DFT results

Task: estimate the PBE result for Nb1 W1 [Pm-3m, #221] (at 16 GPa).
Answer: volume 16.0 Å³ per atom

Task: estimate the PET-OMat-S (machine-learned potential) result for ThPt5 [P6/mmm].
Answer: volume 18.7 Å³ per atom

Q: What does PBE give for Ge1 Ru1 S4 [Cmmm, #65] (at 2.5 GPa)?
A: The volume is 18.4 Å³ per atom.

Task: estimate the r2SCAN+rVV10 result for ordered PbHf0.5Ti0.5O3 [Pmm2, #25].
Answer: volume 13.4 Å³ per atom

Task: estimate the PBEsol result for Ge1 Si1 Sn1 [C2/m, #12].
Answer: volume 25.3 Å³ per atom

Q: What does PBEsol give for Y2Fe2O3S3 [P-4m2]?
A: The volume is 14.9 Å³ per atom.

Q: What does PBEsol give for N1 Ta1 [P-62m, #189]?
A: The volume is 11.2 Å³ per atom.
Experiment gives N1 Ta1 (P-62m) a volume of 11.34 Å³/atom (diffraction).

Task: estimate the PBEsol result for B2 Fe1 Ni1 [Amm2, #38] (-2% uniaxial strain along [010]).
Answer: volume 7.7 Å³ per atom

Q: What does MACE-MPA-0 (machine-learned potential) give for TiPdNi2Ge4 [Pm]?
A: The volume is 15.3 Å³ per atom.

Task: estimate the PET-MAD-S 1.6 (machine-learned potential) result for γ-Si3N4 [Fd-3m, #227].
Answer: volume 8.2 Å³ per atom
Measurements on Si3N4 (P63/m) find a volume of 10.40 Å³/atom (295 K, diffraction).

Q: What does PBE give for As1 Cd1 Cl1 Hg1 [P3m1, #156] (at 1 GPa)?
A: The volume is 30.7 Å³ per atom.

Task: estimate the PET-OMat-S (machine-learned potential) result for Co3 Ir2 Si10 [R-3m, #166] (-2.4% biaxial strain in the (010) plane).
Answer: volume 13.7 Å³ per atom

Task: estimate the LDA result for 1T-RhTe2 [P-3m1, #164].
Answer: volume 23.0 Å³ per atom
In experiments on RhTe2 (Pa-3), the volume is 22.27 Å³/atom (diffraction).

Q: What does PBE give for Cu1 Pb3 Zr5 [P63/mcm, #193] (-1% biaxial strain in the (10-10) plane)?
A: The volume is 21.8 Å³ per atom.

Task: estimate the PBEsol result for C1 P2 Ti4 [P-62m, #189].
Answer: volume 13.4 Å³ per atom

Task: estimate the PBE result for TiSi [Cmmm] (-2.4% uniaxial strain along [001]).
Answer: volume 14.6 Å³ per atom

Task: estimate the LDA+U result for Al1 Bi2 Fe1 O6 [R-3, #148] (-2% biaxial strain in the (0001) plane).
Answer: volume 10.9 Å³ per atom

Task: estimate the MACE-MPA-0 (machine-learned potential) result for AlBiO4 [I-4].
Answer: volume 19.7 Å³ per atom

Q: What does PET-OMAD-S (machine-learned potential) give for O5 Ta1 V1 [Cm, #8] (+3% uniaxial strain along [100])?
A: The volume is 13.0 Å³ per atom.
In the lab, unstrained O5 Ta1 V1 (Pnma) shows a volume of 16.19 Å³/atom (diffraction).

Q: What does PET-OMAD-S (machine-learned potential) give for ZrHfSi2 [Pmmm]?
A: The volume is 17.3 Å³ per atom.

Q: What does PBEsol give for Ta6AsP5 [P-62m] (+1% uniaxial strain along [0001])?
A: The volume is 15.7 Å³ per atom.

Q: What does r2SCAN give for ordered Hf1.5Zr1.5N2O3 [Cm, #8]?
A: The volume is 14.0 Å³ per atom.

Q: What does MACE-MPA-0 (machine-learned potential) give for Zr7NiSi8 [Pm]?
A: The volume is 17.2 Å³ per atom.

Task: estimate the PET-MAD-S 1.6 (machine-learned potential) result for ordered Hf0.5Ti0.5O2 [P-4m2, #115] (at 12 GPa).
Answer: volume 9.9 Å³ per atom

Task: estimate the PBE result for C5 W1 Zr4 [R-3m, #166].
Answer: volume 12.3 Å³ per atom

Q: What does PW91 give for AgGaOS [Pmm2] (-1.2% biaxial strain in the (010) plane)?
A: The volume is 17.7 Å³ per atom.

Task: estimate the PBEsol result for rock-salt TiN [Fm-3m, #225] (+3% uniaxial strain along [001]).
Answer: volume 9.5 Å³ per atom
Experimentally, unstrained TiN (Fm-3m) has a volume of 9.51 Å³/atom (diffraction).

Q: What does PBE give for Mg7 Ti1 [P-6m2, #187] (+0.75% biaxial strain in the (0001) plane)?
A: The volume is 22.2 Å³ per atom.

Task: estimate the PBEsol result for ordered AlAs0.5Sb0.5 [R3m, #160].
Answer: volume 26.1 Å³ per atom

Task: estimate the PBE result for Bi1 Mn6 Sn1 [P-6m2, #187] (-2% biaxial strain in the (11-20) plane).
Answer: volume 14.1 Å³ per atom

Task: estimate the PBE result for Co2 Pd3 Zn8 [I-43m, #217].
Answer: volume 14.0 Å³ per atom

Task: estimate the LDA result for Cu3 Ge2 Ni3 [R3m, #160] (at 3 GPa).
Answer: volume 11.1 Å³ per atom